{"formula": "SrInO(OH)₃", "sg": "P1, no. 1", "xc": "PBEsol", "volume [Å³/atom]": 11.4}
{"formula": "EuBN", "sg": "Cmcm, no. 63", "xc": "r2SCAN", "largest atomic moment [μB]": 6.41, "magnetisation [T]": 0.00, "size of the spin polarisation at Fermi level [%]": 0.0, "lead of parallel spins over the best other order [meV per magnetic atom]": -19}
{"formula": "Na₂PdCl₄", "sg": "P4/m, no. 83", "xc": "PBEsol", "density [g/cm³]": 2.94}
{"formula": "BaTaNbO₆", "sg": "Pc, no. 7", "xc": "r2SCAN", "electronic permittivity": 4.68, "lowest optical vibration at Γ [cm⁻¹]": 54, "highest vibration at Γ, with the longitudinal shift [cm⁻¹]": 845, "mean frequency of the polar vibrations [cm⁻¹]": 136}
{"formula": "NaTeO₃", "sg": "Ima2, no. 46", "xc": "r2SCAN", "energy of formation [eV/atom]": -1.32}
{"formula": "IrSbS", "sg": "Pca2₁, no. 29", "xc": "r2SCAN", "volume [Å³/atom]": 18.7, "experiment": "volume = 18.23 Å³/atom (diffraction)"}
{"formula": "SrO", "sg": "P6₃/mmc, no. 194", "xc": "optB86b-vdW", "energy above competing phases [meV/atom]": 88}
{"formula": "YBeAl3", "sg": "I4mm", "xc": "r2SCAN", "phonon-limited resistivity at 300 K [μΩ cm]": 24.6}
{"formula": "LaAu₂Hg₃", "sg": "P6/mmm, no. 191", "xc": "the learned potential PET-MAD, at its own relaxed structure and not DFT's", "volume in a learned potential, at its own relaxed structure [Å³ per atom]": 23.21, "formation energy in a learned potential, at its own relaxed structures [eV per atom]": -0.278, "energy above rivals in a learned potential, at its own relaxed structures [meV per atom]": 178}
{"formula": "delafossite CuBO₂", "xc": "vdW-DF-cx", "volume [Å³/atom]": 7.6}
{"formula": "Lu₅Si₃", "sg": "P6₃/mcm, no. 193", "xc": "r2SCAN, from the Fermi surface", "mean plasma frequency [eV]": 2.09}
{"formula": "BaAuGaH₄", "sg": "P6₃mc, no. 186", "xc": "HSE06", "computed least direct gap [eV]": 2.49}
{"formula": "LiRaF₃", "sg": "P6₃/mmc, no. 194", "xc": "HSE06, of the electrons alone, at long wavelengths", "birefringence": 0.009, "refractive index": 1.570}
{"formula": "MgB2O4", "sg": "Pbcn", "xc": "HSE06", "computed least direct gap [eV]": 7.34, "density [g/cm³]": 2.63, "energy above competing phases [meV/atom]": 77}
{"formula": "LuNiIrB", "sg": "P1, no. 1", "xc": "r2SCAN", "net moment [μB/atom]": 0.00}
{"formula": "Mg₂Pd₅CdPb₂", "sg": "R3m, no. 160", "xc": "r2SCAN", "energy of formation [eV/atom]": -0.46}
{"formula": "Yb₂OF₂", "sg": "P3̄m1, no. 164", "xc": "r2SCAN", "volume [Å³/atom]": 14.0}
{"formula": "LiAg2", "sg": "P6/mmm", "xc": "r2SCAN", "net moment [μB/atom]": 0.00}
{"formula": "Cd₃I₄Br₂", "sg": "Pmmn, no. 59", "xc": "HSE06", "computed band gap [eV]": 3.07}
{"formula": "Heusler ErAg₂In", "xc": "r2SCAN", "volume [Å³/atom]": 20.5, "experiment": "volume = 20.37 Å³/atom (diffraction)"}
{"formula": "BaCO₃", "sg": "P6₃mc, no. 186", "case": "window: 120 400", "xc": "PBE", "strongest Raman line between 120 and 400 cm⁻¹ [cm⁻¹]": 129, "scattering efficiency of the strongest Raman line between 120 and 400 cm⁻¹ [10⁻⁹ per cm and steradian]": 161.9, "scattering efficiency of all the Raman lines between 120 and 400 cm⁻¹, longitudinal ones aside [10⁻⁹ per cm and steradian]": 293.2, "share of the strongest Raman line between 120 and 400 cm⁻¹ in the area of all above 50 cm⁻¹, longitudinal ones aside [%]": 44, "highest vibration at Γ, without the longitudinal shift [cm⁻¹]": 1400, "experiment": "BaCO3 (Pnma): highest zone-centre phonon = 1520 cm⁻¹ (unpolarised Raman)"}
{"formula": "ScInOCl₂", "sg": "Cmcm, no. 63", "xc": "r2SCAN+rVV10", "computed Kane energy of the transition across the least direct gap [eV]": 2.30}
{"formula": "PbPtO₂", "sg": "Imma, no. 74", "xc": "r2SCAN", "energy of formation [eV/atom]": -0.91}
{"formula": "Li₂CoGe", "sg": "F4̄3m, no. 216", "xc": "r2SCAN", "volume [Å³/atom]": 12.8}